Computed values

When Cd3Nb2Sb2P2 in Cmm2, No. 35 is calculated with PET-OMAD-S (machine-learned potential) (remark: doubtful: the cell and its end members may not have kept one structure), the alloy formation enthalpy from the P-43m parent compounds Nb2Cd3P4 and Nb2Cd3Sb4 is -31.92 meV/atom.
When a (11-20)-oriented AlGaPSb surface in R3m, No. 160 (8.3 Å thick film) is calculated with DFT (PBE), the E_vac − E_CBM is 4.02 eV.
In experiments on bulk GaCuS2 (chalcopyrite, I-42d), the band gap is 2.38 eV (298 K). We ran DFT (LDA) on a (110) slab of gallite (GaCuS2) (9.5 Å thick film) and found that its calculated Eg^dir is 1.121 eV.
We ran PET-OMat-S (machine-learned potential) on Al4As3P in P-43m and found that its atomic volume is 22.8 Å^3/atom.
When a (11-20)-oriented NbTaC surface in P3m1, No. 156 (7.8 Å thick film) is calculated with DFT (PBE), the work function is 3.50 eV.
We ran PET-OMat-S (machine-learned potential) on Au3Ni in C2/m, No. 12 and found that its atomic volume is 16.3 Å^3/atom.
In experiments on GaN (wurtzite, P63mc), the electron affinity is 4.1 eV (298 K). We ran HSE06@PBE on a (110)-oriented zinc-blende GaN surface (6.4 Å thick film) and found that its E_vac − E_CBM is 3.87 eV.
We ran HSE06@PBE on a 2D slab of InBr3 in C2/m, No. 12 (1 monolayer) and found that its E_vac − E_CBM is 4.06 eV.
When a 2D slab of La2PI2 in P-3m1, No. 164 (3 monolayers) is calculated with PBE+D3(BJ), the calculated band gap is 0.00 eV.
We ran DFT (LDA) on a 2D slab of CoPI in Pca2_1, No. 29 (1 monolayer) and found that its mean density of states in a window of roughly ±0.2 eV centred on EF is 0.587 states/eV per atom.
When the S_Se^0 defect (next to 3 W) in HfWS2Se2 in P3m1, No. 156 (24 atoms per supercell, pure elements as reference) is calculated with rev-vdW-DF2, the formation energy E_f is -0.45 eV.
We ran DFT (PBEsol) on a (110)-oriented TiHf2C2O surface in I4/mmm, No. 139 (6.8 Å thick film) and found that its mean density of states in a window of roughly ±0.2 eV centred on EF is 0.311 states/eV per atom.
Experiment gives AuMg3 (P63/mmc) a volume of 19.72 Å³/atom (diffraction). We ran EAM (force field) on AuMg3 in P6_3/mmc, No. 194 and found that its atomic volume is 22.7 Å^3/atom.
When a sheet of ZrSeS is calculated with DFT (PBEsol) (remark: doubtful), the E_vac − E_CBM is 5.18 eV.
When CrSi2 (P6222) is measured, the work function is 3.78 eV. When a (110)-oriented CrSi2 surface in I4/mmm, No. 139 (8.7 Å thick film) is calculated with DFT (PBE) (remark: doubtful), the work function is 4.27 eV.
We ran DFT (PBEsol) on Co substituting for Fe (site 2 of 2) in Fe2S3O12 in R-3 (1 in 4) and found that its total magnetization of the cell is 19 μB and its highest spin moment of any atom is 4.045 μB.
When the In_W defect in a sheet of MoWS4 (substituted fraction x = 1/6) is calculated with hybrid DFT (HSE06), the E_vac − E_CBM is 5.16 eV.
We ran DFT (PBE) on a (010)-oriented RuAs4 surface in P2_1/c, No. 14 (7.6 Å thick film) and found that its calculated band gap is 0.00 eV.
When the V_Te^0 defect in PtTe in R-3m, No. 166 (Te-rich environment, 28 atoms per supercell) is calculated with DFT (PBEsol), the formation energy E_f is 2.38 eV.
When the V_C^0 defect in SiC in P6_3/mmc, No. 194 (36-atom host supercell) is calculated with revPBE (remark: doubtful), the mean density of states in a window of roughly ±0.4 eV centred on EF is 0.084 states/eV per atom.
When a (10-10)-oriented CoMnS2 surface in P-3m1, No. 164 (5.7 Å thick film) is calculated with DFT (PBEsol), the average nearest-neighbor distance is 2.223 Å, the height difference between the highest and lowest nuclei in the film is 4.542 Å and the closest atom–atom distance is 2.185 Å.
When a (11-20)-oriented ScLiS2 surface in P-6m2, No. 187 (17.4 Å thick film) is calculated with DFT (PBEsol), the average nearest-neighbor distance is 2.475 Å, the height difference between the highest and lowest nuclei in the film is 15.94 Å and the closest atom–atom distance is 2.373 Å.
We ran DFT (LDA) on the (010) surface of Si2GeN4 in P21/m (4.4 Å film) and found that its E_surf is 2.98 J/m2.
When 3R-MoS2 in R3m, No. 160 is calculated with HSE06@PBE, the calculated Eg^dir is 2.078 eV.